DFT results

1. monazite-type LaAsO4 [P2_1/c, No. 14]: hybrid DFT (HSE06) computed smallest direct band-gap energy Eg,dir 6.51 eV, computed Eg^SOC 6.41 eV, ρ 5.53 g/cm³, formation energy ΔEcp relative to the most competing phases -168 meV per atom
2. Na2SrTeI2 [P4/nmm]: hybrid DFT (HSE06) computed smallest direct band-gap energy Eg,dir 2.81 eV
3. TeO3 [Im-3, No. 204]: hybrid DFT (HSE06) computed smallest direct band-gap energy Eg,dir 2.81 eV, computed Eg^SOC 2.77 eV [expt.: TeO3 (VF3-type rhombohedral (phase I, beta-TeO3), R-3c): band gap 3.25 eV (powder)]
4. Ge11Si6 [Imm2]: hybrid DFT (HSE06) computed smallest direct band-gap energy Eg,dir 1.50 eV, computed Eg^SOC 1.46 eV, ρ 3.76 g/cm³, formation energy ΔEcp relative to the most competing phases 45 meV per atom
5. LaSmO2I2 [P4mm]: r²SCANh (remark: 4f levels left out) computed smallest direct band-gap energy Eg,dir 4.75 eV
6. ErOF [Pnma, No. 62]: hybrid DFT (HSE06) (remark: 4f levels left out) computed smallest direct band-gap energy Eg,dir 7.40 eV, computed Eg^SOC 7.31 eV
7. GeTe [P-31c, No. 163]: optB86b-vdW computed smallest direct band-gap energy Eg,dir 0.24 eV
8. SbSeS5 [P1, No. 1]: hybrid DFT (HSE06) computed smallest direct band-gap energy Eg,dir 2.41 eV, computed Eg^SOC 2.35 eV
9. BaSc2S4 [Pnma, No. 62]: hybrid DFT (HSE06) computed smallest direct band-gap energy Eg,dir 2.26 eV, computed Eg^SOC 2.24 eV
10. Sr3SnI2 [Immm, No. 71]: hybrid DFT (HSE06) computed smallest direct band-gap energy Eg,dir 0.53 eV, computed Eg^SOC 0.34 eV
11. Ba2NdBiO6 [P2_1/c, No. 14]: hybrid DFT (HSE06) (remark: 4f levels left out) computed smallest direct band-gap energy Eg,dir 3.69 eV
12. Ba3Sc2O5F2 [I4mm]: hybrid DFT (HSE06) computed smallest direct band-gap energy Eg,dir 5.40 eV, computed Eg^SOC 5.16 eV, ρ 5.46 g/cm³, formation energy ΔEcp relative to the most competing phases 46 meV per atom
13. Cu2CdGe3S8 [P1, No. 1]: hybrid DFT (HSE06) computed smallest direct band-gap energy Eg,dir 1.91 eV, computed Eg^SOC 1.91 eV
14. PtGeSe [Pca21]: hybrid DFT (HSE06) computed smallest direct band-gap energy Eg,dir 1.54 eV, computed Eg^SOC 0.91 eV
15. Tl3TaO4 [Imm2, No. 44]: hybrid DFT (HSE06) computed smallest direct band-gap energy Eg,dir 3.85 eV, computed Eg^SOC 3.21 eV
16. BaAu2O4 [Cmmm, No. 65]: hybrid DFT (HSE06) computed smallest direct band-gap energy Eg,dir 3.37 eV, computed Eg^SOC 3.04 eV